First-principles data

r2SCAN+rVV10 predicts that Ca2CuZn2P3 (space group P3m1) has a volume of 18.6 Å^3/atom. When Ca2CuZn2P3 (P63/mmc) is measured, the volume is 19.04 Å³/atom (diffraction).
r2SCAN+D4 gives LiH2PO4·H2O (space group P1) a volume of 8.8 Å^3/atom.
r²SCAN predicts that Co5Ta (space group F-43m, cubic) has a volume of 11.9 Å^3/atom.
r²SCAN gives B7BeTa4 (space group C2, monoclinic) a volume of 9.3 Å^3/atom.
r²SCAN predicts that BaF6Th (space group P-6m2, hexagonal) has a volume of 15.0 Å^3/atom.
r²SCAN gives B2CCo2La (space group I4/mmm, tetragonal) (nonmagnetic calculation) a volume of 11.5 Å^3/atom.
PBE gives Co6Ge6Mg (space group P6/mmm, hexagonal) a volume of 13.2 Å^3/atom. As measured, Co6Ge6Mg (P6/mmm) has a volume of 13.27 Å³/atom (diffraction).
rev-vdW-DF2 predicts that Cl2NTi2 (space group P-3m1, trigonal) has a volume of 15.1 Å^3/atom.